DFT results

Within MS0, NbTa4VC6 (P3m1, trigonal) is found to have an average DOS within approximately ±0.4 eV of the Fermi level of 0.343 states/eV per atom.
A Ge dopant on a Bi site (GeBi) (site 1 of 2) in SiBi4Se7 (P-3m1, trigonal) (1 out of 12) was studied in HSE06 (remark: doubtful), where its calculated max. energy gap near EF equals 0.434 eV and its total magnetic moment per cell equals 1 Bohr magnetons.
Within SevenNet-l3i5 (machine-learned potential), FeCoScGe2 (I-4m2, tetragonal) is found to have a bulk modulus K of 127 GPa.
Within PBEsol, Cu2SnS3 (Imm2) is found to have a mean atomic volume of 19.5 Å^3/atom. In the lab, Cu2SnS3 (Cc) shows a volume of 20.06 Å³/atom (293 K, diffraction).
a (11-20)-oriented KHBr2 surface (P63/mmc, hexagonal) (thickness t = 5.1 Å) was studied in PBEsol, where its valence band maximum below the vacuum level equals 7.12 eV.
An In dopant on a Hf site (InHf) in HfBaN2 (P4/nmm, tetragonal) (1 out of 8) was studied in PBEsol (remark: doubtful), where its total magnetic moment per cell equals 0.225 Bohr magnetons and its largest single-site spin moment (m_max) equals 0.050 Bohr magnetons.
Within BLYP, a (110)-oriented BiNiLa surface (F-43m, cubic) (thickness t = 4.7 Å) is found to have a surface energy of 0.53 J/m2.
Within r2SCAN, the (010) surface of SrCa2In2Ge (Cmcm) (17.5 Å film) is found to have a surface energy of 0.45 J/m2.